Calculations on a neutral La vacancy (V(La)) in monoclinic As3HfLaZn [P2_1/m, monoclinic] (24-atom supercell, elemental reference states) with DFT (PBEsol) yield a formation energy E_f of 5.24 eV.
With PET-OMAD-S (machine-learned potential), we obtain for monoclinic CdLa3Pt4Zn3 [Cm, monoclinic] a transverse sound velocity vt of the polycrystalline aggregate of 1.234 km s⁻¹ and an elastic Debye temperature θD of 152.0 K.
With hybrid DFT (HSE06), we obtain for Cd substituting for Pd (site 4 of 4) in Pt2Pd9Cu [P4/mmm] (5.56% Cd) a near-Fermi-level density of states (DOS, window half-width ≈ 0.4 eV) of 0.868 states/eV per atom.
Calculations on a hexagonal AlTaTi(10-10) slab [P6_3/mmc, hexagonal] (7.9 Å thick layer) with DFT (r2SCAN) yield a surface energy per unit area of 2.54 J m⁻².
With DFT (r2SCAN), we obtain for WC-type hafnium monosulfide a near-Fermi-level density of states (DOS, window half-width ≈ 0.2 eV) of 0.062 states/eV per atom.
Calculations on a (100) slab of Al6Co2Ni3Pt (~12 Å thick ({102} of the parent tetragonal lattice)) with DFT (PBEsol) yield a length of lattice vector a of 2.912 angstrom, a length of lattice vector b of 8.141 angstrom, an average nearest-neighbour interatomic distance of 2.450 angstrom and a vertical height h between the lowest and highest atoms of 10.60 angstrom.
With hybrid DFT (HSE06), we obtain for the (110) surface of Ti5AuIn4 [P4/mmm] (8.3 Å film) a workfunction of 4.17 eV.
With DFT (r2SCAN), we obtain for the (100) surface of PtZn3 [I4/mmm] (3.7 Å film) an average nearest-neighbour interatomic distance of 2.503 angstrom, a separation of the film's two opposite outermost atomic planes of 3.995 angstrom and a minimum atomic pair distance r_min of 2.455 angstrom.
With hybrid DFT (HSE06), we obtain for In substituting for Ga (site 2 of 5) in Ga5AlAs4Sb2 [Pmm2] (1 in 10) a calculated maximum gap around the Fermi energy of 0.864 eV and a calculated highest occupied to lowest unoccupied eigenvalue gap of 0.864 eV.
With hybrid DFT (HSE06), we obtain for a substitutional Cr impurity at the Sn site (Cr(Sn)) in perovskite barium stannate (1 in every 8 substituted) (remark: doubtful) a calculated maximum gap around the Fermi energy of 2.243 eV. Measurements on undoped BaSnO3 (perovskite, Pm-3m) find a band gap of 3.1 eV.
With DFT (PBEsol), we obtain for a tetragonal PdPt5(110) slab [P4/mmm, tetragonal] (3.9 Å thick layer) a workfunction of 5.72 eV.
With hybrid DFT (HSE06), we obtain for the (100) surface of Ti2Al5 [C2/m] (11.3 Å film) a workfunction of 3.66 eV.
Calculations on a neutral Ba vacancy (19-fold site) in BaCoO3 [R-3m] (30-atom cell, from the pure elements) with DFT (PBEsol) (remark: doubtful) yield a formation energy E_f of 7.70 eV.
With hybrid DFT (HSE06), we obtain for rhombohedral GeSbTe3 [R3m, rhombohedral] a near-Fermi-level density of states (DOS, window half-width ≈ 0.2 eV) of 0.415 states/eV per atom.
With EAM (force field), we obtain for a monoclinic Mo3Ta4(100) slab [C2/m, monoclinic] (15.2 Å thick layer) a surface energy per unit area of 2.56 J m⁻².
Calculations on a rhombohedral Al4Ge2NiY(11-20) slab [R-3m, rhombohedral] (10.2 Å thick layer) with SevenNet-0 (machine-learned potential) yield a surface energy per unit area of 0.92 J m⁻².
With hybrid DFT (HSE06), we obtain for Sc4SiSe3 [I4/mmm] a near-Fermi-level density of states (DOS, window half-width ≈ 0.2 eV) of 0.325 states/eV per atom.
Calculations on a cubic HfMgPdPt(110) slab [F-43m, cubic] (11.4 Å thick layer) with HISS yield a calculated energy gap of 0.00 eV.
With PBEsol+DMFT, we obtain for a neutral N vacancy (V(N)) (5-fold site) in orthorhombic Mg3MnN3 [Cmcm, orthorhombic] (28-atom supercell) a largest screened d-shell local moment in the paramagnetic phase of 4.109 μB and a maximum short-time (τ = 0) d-shell moment of 4.221 μB.
With SOGGA, we obtain for a monoclinic gallium tantalate(001) slab [C2/m, monoclinic] (6.4 Å thick layer) a surface energy per unit area of 0.53 J m⁻².
Calculations on monoclinic O6Sb2Zn3 [P2_1/c, monoclinic] with DFT (PBEsol) yield an average electron effective mass of 1.82 m₀.
Calculations on CrGaSe3 [Cmc21] with r2SCAN+rVV10 yield a mean atomic volume of 22.4 Å³/atom. As measured, CrGaSe3 (Pnma) has a volume of 23.41 Å³/atom (diffraction).
With optB88-vdW, we obtain for a substitutional Sn impurity at the Si site (Sn(Si)) in MnP-type palladium monosilicide [Pnma, orthorhombic] (1 in every 16 substituted) a near-Fermi-level density of states (DOS, window half-width ≈ 0.4 eV) of 0.281 states/eV per atom.
With hybrid DFT (HSE06), we obtain for orthorhombic Al3F18Gd2La [Immm, orthorhombic] (remark: doubtful: it includes the strain energy of another functional's geometry) a mixing energy relative to LaAlF6 and GdAlF6 in the Fm-3m structure of 2.616 meV atom⁻¹.
Calculations on Cr substituting for W in HfWSi [Pnma] (1 in 8) with DFT (PBEsol) yield a near-Fermi-level density of states (DOS, window half-width ≈ 0.4 eV) of 0.442 states/eV per atom.
Calculations on the (11-20) surface of ScHf2Zr4 [R-3m] (7.9 Å film) with DFT (PBEsol) yield a workfunction of 3.22 eV.
Calculations on trigonal C3Ta2TiV3 [P3m1, trigonal] with hybrid DFT (HSE06) yield a near-Fermi-level density of states (DOS, window half-width ≈ 0.4 eV) of 0.368 states/eV per atom.
Calculations on SmMnSi [P4/nmm] with DFT (PBEsol) yield a mean atomic volume of 18.4 Å³/atom.
With DFT (r2SCAN), we obtain for a neutral Pd-on-Bi antisite in Pd9AgBi2 [P4/mmm] (24-atom cell) a mean outward displacement of first-shell atoms from the defect site of -0.037 angstrom and a maximum host-atom displacement of 0.065 angstrom.
Calculations on a tetragonal Co3Mn4Ni(110) slab [P4/mmm, tetragonal] (8.0 Å thick layer) with MACE-MPA-0 (machine-learned potential) yield a surface energy per unit area of 1.98 J m⁻².
Calculations on Hg substituting for Ga in RuCoGaGe [F-43m] (1 in 8) with DFT (PBEsol) yield a near-Fermi-level density of states (DOS, window half-width ≈ 0.4 eV) of 0.479 states/eV per atom.
With PET-OMAD-S (machine-learned potential), we obtain for a substitutional vanadium impurity at the Ta site in rhombohedral CRhTa2 [R-3m, rhombohedral] (1 in every 14 substituted) a substitutional energy of 0.27 eV.